When MnSb2O6 [P42/mnm] is calculated with PBE+U, the volume is 12 Å^3/atom. When MnSb2O6 (P321) is measured, the volume is 11.75 Å³/atom (diffraction).
We ran vdW-DF3-opt2 on orthorhombic strontium iodide (SrI₂) [Pbcn] and found that its volume is 46 Å^3/atom. Experimentally, SrI2 (Pbca) has a volume of 41.18 Å³/atom (diffraction).
When rhombohedral K₂TiTeO₆ [R3] is calculated with PBE, the volume is 15 Å^3/atom.
When La2FeAlO6 [R-3] is calculated with r2SCAN, the volume is 12 Å^3/atom.
We ran r2SCAN on orthorhombic LuAgSe₂ [P2₁2₁2₁] and found that its volume is 24 Å^3/atom.
We ran PBE on cubic LiMnNiSi [F-43m] and found that its volume is 12 Å^3/atom.
We ran r²SCAN+U on rhombohedral Sr₃Ni₂O₆ [R-3c] and found that its volume is 13 Å^3/atom.
We ran r2SCAN on ZnRhF7 [Imma] and found that its volume is 15 Å^3/atom.